Calculated properties

GGA-PBE predicts that Ca2As [Pnma, No. 62] has a density of 3.15 g/cm³, an energy above competing phases of 123 meV/atom, a cohesive energy of 3.13 eV/atom and a states at Fermi level of 0.34 per eV per atom.
r²SCAN gives stannite copper cadmium tin selenide [I-42m, No. 121] a shear modulus of 22 GPa and a Young's modulus of 59 GPa.
r²SCAN gives Ba4CaCu3O8 [I4/mmm, No. 139] (remark: the magnetic order is undecided) a magnetic moment of 0.00 μB per atom.
PBEsol+DMFT at 600 K, paramagnetic gives KFeCl3 [Pnma, No. 62] a largest instantaneous local moment along one axis by DMFT of 3.89 μB, a paramagnet's largest lasting local moment along one axis by DMFT of 3.9 μB and a gap of the paramagnet by DMFT of 3.7 eV.
HSE predicts that rock-salt cobalt monoxide [Fm-3m, No. 225] has a largest atomic moment of 2.61 μB, a magnetisation of 0.00 T and a lead of parallel spins over the best other order of -67 meV per magnetic atom. In experiments on it, the ordered moment is 3.864 μB (for Co, 100 K, neutron powder diffraction).
HSE predicts that CdGa2Te2Se2 [C2] has a theoretical least direct gap of 1.92 eV.
HSE predicts that MnSe [P-3m1] has a theoretical band gap of 2.77 eV. As measured, MnSe (NaCl type, Fm-3m) has a band gap of 2.5 eV.
r²SCAN+U+rVV10 predicts that NaMnVBr6 [C2, No. 5] has a density of 4.07 g/cm³ and an energy above competing phases of 18 meV/atom.